DFT results

## Sc₃SbSe₂Te₄ (R3m, rhombohedral)
rVV10 results
remark: without LO-TO splitting
highest phonon wavenumber at q = 0 (without LO–TO splitting): 242 cm^-1

## zinc-blende BeSe (F4̄3m, cubic), +0.8% (110) biaxial strain
GFN1-xTB (tight binding) results
V/N: 17.2 Å^3/atom

## Cu₂LaGe₂ (I4/mmm, tetragonal)
optB88-vdW results
near-Fermi-level density of states (DOS, window half-width ≈ 0.2 eV): 0.292 states/eV per atom

## Cd₃Pt₂ (P3̄m1, trigonal)
LDA results
near-Fermi-level density of states (DOS, window half-width ≈ 0.2 eV): 0.374 states/eV per atom

## Mg₄LaCaAs₄ (C2/m, monoclinic)
LAK results
remark: doubtful: it includes the strain energy of another functional's geometry
energy of mixing ΔE_mix (reference states: CaMg₂As₂ and LaMg₂As₂, both in space group P3̄m1): 21.26 meV/atom

## NbCaP (P4/nmm, tetragonal)
PBEsol results
V/N: 19.6 Å^3/atom

## ZrIn₂F₆ (C2/m, monoclinic), [100] axis strained uniaxially by -1%
PBEsol results
strain energy: 0.152 meV/atom
σ_uniaxial (tensile > 0): -0.271 GPa

## ZnMg₃Se₄ (P4̄3m, cubic)
HSE06 results
theoretical smallest valence-to-conduction band gap at the same k-point: 3.206 eV

## PtMgZnSb (F4̄3m, cubic)
HSE06 results
theoretical bandgap: 0.00 eV

## Cs4Na2AsP (P-6m2)
PET-OMat-S+D3(BJ) (machine-learned potential) results
lowest zone-centre optic mode frequency (negative when imaginary): 34.58 cm^-1

## RhAsSe (P2₁3, cubic), +1.5% (111) biaxial strain
PET-OMAD-S (machine-learned potential) results
V/N: 17.6 Å^3/atom

## MgCdZnO3 (P3m1)
r2SCAN results
average lattice thermal conductivity at 300 K: 16.44 W/mK
lattice thermal conductivity perpendicular to the c axis at 300 K: 20.80 W/mK
lattice thermal conductivity parallel to c (300 K): 7.726 W/mK
Tr(κ_L)/3 at 300 K with zero isotopic mass variance: 17.54 W/mK

## AlCr (Pm3̄m, cubic)
AM05 results
remark: not the ground state
total magnetic moment per atom: 1.33 μB per atom

## ZnCd₄S₄Se (R3m, rhombohedral), +3.6% (0001) biaxial strain
HISS+SOC results
theoretical smallest valence-to-conduction band gap at the same k-point: 2.272 eV

## Al₅Nb₃As (C2, monoclinic)
r2SCAN results
lowest zone-centre optic mode frequency (negative when imaginary): 89.89 cm^-1

## GaAlPSb (Pmc21)
LDA results
theoretical bandgap: 0.17 eV

## tetragonal PdO
PBEsol results
V/N: 12.4 Å^3/atom
experiment: volume = 12.23 Å³/atom (diffraction)

## Ru₄MoY₃ (P4/mmm, tetragonal)
HSE06 results
theoretical bandgap: 0.00 eV

## MgAuCsTe₂ (Cmme, orthorhombic)
PBEsol results
shear modulus (VRH average): 7.53 GPa
modulus of elasticity (Hill average): 19.79 GPa
Poisson's ratio (Hill): 0.313
longitudinal acoustic velocity (polycrystalline average): 2.170 km/s
polycrystalline shear wave velocity: 1.131 km/s

## Co3CuAl4 (P4/mmm)
SevenNet-0 (machine-learned potential) results
E_form: -0.53 eV/atom

## PdSrF₆ (Fm3̄m, cubic)
PBEsol results
bulk modulus B: 52 GPa

## Hg₃S₂Se (P6₃mc, hexagonal)
r2SCAN results
V/N: 27.2 Å^3/atom

## stannite-type ZnCu₂GeTe₄, [100] axis strained uniaxially by +0.75%
r2SCAN results
length of lattice vector c: 11.95 Å
density ρ: 5.905 g cm⁻³
average nearest-neighbor distance ⟨d_NN⟩: 2.582 Å
shortest center-to-vertex distance in the Cu coordination polyhedron: 2.556 Å
distance from copper to the furthest atom in its first coordination sphere: 2.556 Å
average transverse strain: -0.266 %
experiment: unstrained ZnCu2GeTe4 (I-42m): c = 11.918 Å (reported as stannite, Cu/Zn disorder likely, X-ray diffraction); unstrained ZnCu2GeTe4 (stannite, I-42m): density = 6.067 g/cm³ (300 K, X-ray)

## CaO, shear strain of +5.4% between the [110] and [001] directions
r2SCAN+D4 results
remark: without LO-TO splitting
highest phonon wavenumber at q = 0 (without LO–TO splitting): 289 cm^-1
experiment: unstrained CaO (Fm-3m): highest zone-centre phonon = 311 cm⁻¹